{"formula": "Rb2Ag2HfO4", "sg": "C222, orthorhombic", "xc": "DFT-HSE06", "calculated band-gap energy [eV]": 1.98}
{"formula": "CdHg3Zn4Se8", "sg": "P3m1, trigonal", "case": "+0.8% (10-10) biaxial strain", "xc": "DFT-r2SCAN", "cell volume per atom [Å³ per atom]": 26.1}
{"formula": "IrCuO4", "sg": "Cmmm, orthorhombic", "xc": "vdW-DF", "remark": "doubtful", "formation energy per atom [eV per atom]": -0.85}
{"formula": "Nb3Cr2", "sg": "P4/mmm, tetragonal", "xc": "PET-OMat-S (machine-learned potential)", "Voigt–Reuss–Hill shear modulus [GPa]": 32.18, "E_VRH [GPa]": 91.43, "second-order elastic constant C11 [GPa]": 299.8, "second-order elastic constant C12 [GPa]": 143.2, "second-order elastic constant C13 [GPa]": 136.6, "second-order elastic constant C33 [GPa]": 292.5}
{"formula": "ZrRhAs", "sg": "P4/nmm, tetragonal", "xc": "DFT-HSE06", "remark": "without LO-TO splitting", "highest Γ-point phonon frequency [1/cm]": 254}
{"formula": "2H-TaS2", "sg": "P63/mmc", "xc": "HSE06+D3(BJ)", "cell volume per atom [Å³ per atom]": 18.0, "experiment": "volume = 19.18 Å³/atom (diffraction)"}
{"formula": "Zr3Pd2Ni2Bi2As2", "sg": "Pm, monoclinic", "xc": "PET-OMat-S (machine-learned potential)", "cell volume per atom [Å³ per atom]": 19.4}
{"formula": "HfNb3Co8Al4", "sg": "Pm-3m, cubic", "xc": "DFT-r2SCAN", "magnetic moment [μ_B/atom]": 0.44}
{"formula": "C2H7ClN4O5", "sg": "P2_1/c, monoclinic", "case": "pressure: 6 GPa", "xc": "r²SCAN+D3(BJ)", "lowest Γ-point phonon frequency excluding acoustic modes (imaginary reported as negative) [1/cm]": 69.92}
{"formula": "CdMgS2", "sg": "Cmc2_1, orthorhombic", "xc": "CHGNet 0.3.0 (machine-learned potential)", "cell volume per atom [Å³ per atom]": 23.0}
{"formula": "Ca2Mg2SiGe", "sg": "P2_1/m, monoclinic", "xc": "DFT-HSE06", "energy relative to the ordered Pmc21 structure [meV/atom]": 0.039}
{"formula": "Cd3CaO4", "sg": "Cmmm, orthorhombic", "case": "+0.5% (001) biaxial strain", "xc": "DFT-HSE06", "calculated minimum direct band gap [eV]": 1.550, "E(ε) − E(0) [meV/atom]": 0.403, "mean in-plane normal stress in the tension-positive convention [GPa]": 1.116}
{"formula": "PdPt3Si4", "sg": "P-1, triclinic", "case": "uniaxial [100] strain of -1.5%", "xc": "DFT-PBEsol", "mean density of states in a window of roughly ±0.4 eV centred on E_F [states/eV per atom]": 0.247, "E(ε) − E(0) [meV/atom]": 2.210, "longitudinal stress in uniaxial tension (+) or compression (−) [GPa]": -3.103}
{"formula": "Rh2CoAl3", "sg": "P4/mmm", "xc": "DFT-PBEsol", "cell volume per atom [Å³ per atom]": 12.5}
{"formula": "Al2Si2O7", "sg": "Fd-3m, cubic", "xc": "rSCAN", "formation energy per atom [eV per atom]": -2.90, "experiment": "Al2Si2O7 (metakaolinite): formation enthalpy = -3341 kJ/mol (298 K)"}
{"formula": "PtCo2PdNi4", "sg": "Pmmm, orthorhombic", "case": "uniaxial [100] strain of -0.5%", "xc": "DFT-PBEsol", "mean density of states in a window of roughly ±0.2 eV centred on E_F [states/eV per atom]": 1.442, "degree of spin polarisation around E_F [%]": -75.90, "maximum atom-resolved spin moment [μB]": 1.783, "E(ε) − E(0) [meV/atom]": 0.154, "longitudinal stress in uniaxial tension (+) or compression (−) [GPa]": -0.838}
{"formula": "BaIn2O4", "sg": "I4/mmm, tetragonal", "xc": "SCAN", "remark": "doubtful: it includes the strain energy of another functional's geometry", "formation energy per atom [eV per atom]": -2.04}
{"formula": "Nb5Mo", "sg": "Cmmm, orthorhombic", "xc": "DFT-PBEsol", "cell volume per atom [Å³ per atom]": 17.1}
{"formula": "Sr3Bi2", "sg": "R-3c", "xc": "DFT-r2SCAN", "m_e* [m₀]": 0.15}
{"formula": "A15 V3Al", "case": "+1.5% (001) biaxial strain", "xc": "DFT-r2SCAN", "remark": "doubtful", "E(ε) − E(0) [meV/atom]": -1.869}
{"formula": "Ga2BP2As", "sg": "I-4m2, tetragonal", "case": "cell parameters taken from Al2BP2As", "xc": "DFT-r2SCAN", "average nearest-neighbor distance [angstrom]": 2.236, "⟨d⟩ from the Ga site to its 4 NNs [angstrom]": 2.359}
{"formula": "Si4CSn2Ge", "sg": "P1, triclinic", "xc": "PET-OMAD-S (machine-learned potential)", "remark": "doubtful: it relaxed to a cell whose proportions differ from the given one's by over 8%", "Voigt–Reuss–Hill shear modulus [GPa]": 21.17, "E_VRH [GPa]": 56.94, "maximum zone-centre vibrational frequency of the computational cell [1/cm]": 815.1, "ΔE relative to the Cm ordered structure (100% unlike pairs) [meV/atom]": -82.62, "Hill-averaged Poisson ratio": 0.345, "longitudinal wave speed c_L in a polycrystal [km/s]": 4.394}
{"formula": "V4PbC2As", "sg": "P-6m2", "xc": "PET-OMat-S (machine-learned potential)", "lowest Γ-point phonon frequency excluding acoustic modes (imaginary reported as negative) [1/cm]": 67.42}
{"formula": "Mn2MoN", "sg": "R3m, rhombohedral", "case": "+2% biaxial (11-20) strain at constant perpendicular cell length", "xc": "DFT-HSE06", "magnetic moment [μ_B/atom]": 1.32}